Simulation summary

MACE-MPA-0 (machine-learned potential) gives tetragonal ordered Co3Ga0.5Al0.5 (space group P4/mmm, No. 123) (at 1.5 gigapascals) an average volume per atom of 11.4 A^3/atom.
HSE06 hybrid DFT predicts that cubic cesium bismuthide (space group Fm-3m, No. 225) has a calculated minimum direct energy gap of 1.160 eV.
rev-vdW-DF2 gives hexagonal ordered W0.5Mo0.5Te2 (space group P-6m2, No. 187) an electron effective mass of 0.46 m_e.
DFT (PBE) predicts that tetragonal lanthanum niobate (space group I4_1/a, No. 88) (-1% (001) biaxial strain) (remark: doubtful) has an electron effective mass of 3.57 m_e.
PBE+D3+SOC gives orthorhombic InGaPSb (space group Pmm2, No. 25) (+2.4% (100) biaxial strain) a lowest q = 0 optical phonon frequency ν_opt (minus sign if imaginary) of 57.79 cm-1.
MACE-MPA-0 (machine-learned potential) gives monoclinic MnCoSb2As2 (space group Pm, No. 6) (shear strain of +3.6% between the [010] and [001] directions) an E(ε) − E(0) of 3.656 meV/atom and a τ of 1.759 GPa.
DFT-LDA gives trigonal InAlNSb (space group P3m1, No. 156) (+2% [0001] uniaxial strain, lateral dimensions fixed) a calculated bandgap energy of 0.00 eV.
MACE-MPA-0 (machine-learned potential) gives cubic FeCoNi2 (space group F-43m, No. 216) an average volume per atom of 11.3 A^3/atom.
optB88-vdW gives 1T-platinum diselenide (space group P-3m1, No. 164) (ε_biax = +2.4% in the (0001) plane, all other strains zero) (remark: doubtful: it relaxed to a cell whose proportions differ from the given one's by over 8%) a lowest q = 0 optical phonon frequency ν_opt (minus sign if imaginary) of 154.9 cm-1.
DFT (PBE) gives tetragonal HfVN2 (space group P4/mmm, No. 123) (remark: not the ground state) an a of 3.101 Å, a c-axis lattice parameter of 4.393 Å, a ρ of 10.12 g/cm³, a mean nearest-neighbour (NN) spacing of 2.193 Å, a distance from vanadium to the closest atom in its first coordination shell of 2.193 Å and a largest V–ligand distance in the first coordination shell of 2.196 Å.
rev-vdW-DF2 gives trigonal VSbS3 (space group P3m1, No. 156) a ρ of 3.874 g/cm³, a mean nearest-neighbour (NN) spacing of 2.420 Å, an a of 3.819 Å, a c-axis lattice parameter of 9.123 Å and a V-site bond length averaged over the 4 nearest neighbours of 2.306 Å.
DFT-LDA predicts that trigonal WCoGe (space group P3_112, No. 151) has a near-Fermi-level density of states (DOS, window half-width ≈ 0.2 eV) of 0.811 states/eV per atom.
DFT (PBEsol) predicts that Sc2GeSiO7 (space group Cm) (+3% biaxial strain in the (001) plane, other dimensions held) has an E(ε) − E(0) of 19.93 meV/atom and an avg. in-plane stress (+ = tension) of 8.911 GPa.
r2SCAN meta-GGA gives HfZr4N5 (space group R-3m) a near-Fermi-level density of states (DOS, window half-width ≈ 0.2 eV) of 0.335 states/eV per atom.
DFT (PBE) gives orthorhombic Mo2P3F3 (space group Cmmm, No. 65) (at 6 gigapascals) a near-Fermi-level density of states (DOS, window half-width ≈ 0.2 eV) of 0.377 states/eV per atom.
Measurements on unstrained Ru7B3 (P63mc) find a volume of 11.37 Å³/atom (diffraction). PET-MAD-S 1.6 (machine-learned potential) predicts that Ru7B3 (space group P63mc) (+1% biaxial strain in the (10-10) plane) has an average volume per atom of 11.5 A^3/atom.
DFT (PBEsol) predicts that a sheet of SnSSe has an electron affinity (EA) of 5.23 eV.
DFT (PBE) predicts that rhombohedral gallium(III) sulfide (space group R-3c, No. 167) has an electron effective mass of 0.08 m_e.
PET-OMat-S (machine-learned potential) gives tetragonal Re6SnGeC2 (space group P4/mmm, No. 123) a lowest q = 0 optical phonon frequency ν_opt (minus sign if imaginary) of -131.1 cm-1.
r2SCAN meta-GGA gives trigonal InAl2Sb3 (space group P3m1, No. 156) (remark: without LO-TO splitting) an ω_max(Γ) of 323 cm-1.
SevenNet-l3i5 (machine-learned potential) gives rhombohedral InAlAsSb (space group R3m, No. 160) (constrained to the GaAlAsSb lattice) (remark: without LO-TO splitting) an ω_max(Γ) of 328 cm-1.
r2SCAN meta-GGA gives orthorhombic GeSi5 (space group Pmma, No. 51) (uniaxial strain ε = -0.8% along [010]) an average volume per atom of 20.4 A^3/atom.
DFT (PBEsol) gives a sheet of WMoS4 a calculated bandgap energy of 1.71 eV.
DFT (PBEsol) gives orthorhombic InGaAlP3 (space group Imm2, No. 44) a heat of formation of -0.38 eV per atom.
LAK gives Na3Sb (space group Pmm2) (at 1 GPa) (remark: doubtful) a near-Fermi-level density of states (DOS, window half-width ≈ 0.2 eV) of 0.187 states/eV per atom and an average Fermi velocity of 7.555 10⁵ m/s.
SevenNet-l3i5 (machine-learned potential) predicts that monoclinic PdPt3SiGe3 (space group Pm, No. 6) (+1.6% (010) biaxial strain) has an average volume per atom of 16.6 A^3/atom.
MACE-MPA-0 (machine-learned potential) gives orthorhombic ordered CsCl0.6Br0.4 (space group Cmmm, No. 65) (uniaxial strain ε = -1% along [010]) an average volume per atom of 39.0 A^3/atom.
DFT (PBEsol) predicts that tetragonal MgNiH2 (space group P4/mmm, No. 123) (+3% (001) biaxial strain) has a near-Fermi-level density of states (DOS, window half-width ≈ 0.2 eV) of 0.179 states/eV per atom and an average Fermi velocity of 7.722 10⁵ m/s.
Experiment gives Ti (P63/mmc) a bulk modulus of 107 GPa (hcp, polycrystal). DFT (PBEsol) predicts that α-titanium (space group P6_3/mmc, No. 194) has a bulk modulus K of 119 GPa.
SevenNet-l3i5+D3(BJ) (machine-learned potential) predicts that orthorhombic CdZn4SSe4 (space group Imm2, No. 44) (shear strain of +2.4% between the [001] and [100] directions) has an E(ε) − E(0) of 1.104 meV/atom and a τ of 0.640 GPa.
PBE+U predicts that monoclinic MgMnSi2O6 (space group C2/c, No. 15) has a magnetization M of 0.00 μB/atom.
Tersoff (force field) gives Ge2Si (space group I-4m2) (+2% biaxial strain in the (110) plane) an average volume per atom of 22.2 A^3/atom.